Computed values

formula; symmetry; system; functional; formation energy [eV per atom]; measured
Ag1 Bi2 Rb1 Sn1; P3m1; -; r²SCAN; -0.08; -
Cs1 F4 Pd1; C2/c; -; r²SCAN; -2.10; -
P2 Pt1 Ti3; Pnma; -; r²SCAN+rVV10; -1.19; -
As1 P3 Sc5; Cm; -; HSE06; -1.45; -
RuAl2Si; Pmma; -; r²SCAN; -0.42; -
HfNbCu2; R3m; -; r²SCAN; -0.07; -
Bi1 O6 Rh1 Ru1; P2₁/c; non-spin-polarized; r²SCAN+rVV10; -1.11; -
Co3SnSi; Pnma; -; r²SCAN; -0.04; -
Ba1 Ga2 Ge1 Te5; Pc; -; r²SCAN; -0.57; -
GaGeAs2; Cm; -; r²SCAN; -0.13; -
Au1 O2 Ru1; P-42₁m; -; r²SCAN; -0.82; -
Hf1 N1 Zn1; Pc; -; r²SCAN; -1.22; -
Cu3 La3 Mn1 O7; R3m; -; r²SCAN+U; -2.47; -
Cl6 Ni1 V2; C2/m; -; r²SCAN+U; -1.42; -
MgSi2Se5; C2/m; -; r²SCAN+rVV10; -0.71; -
anatase HfO₂; -; -; r²SCAN; -3.77; HfO2 (P21/c): formation enthalpy = -1145 kJ/mol (298 K, Barin thermochemical tables)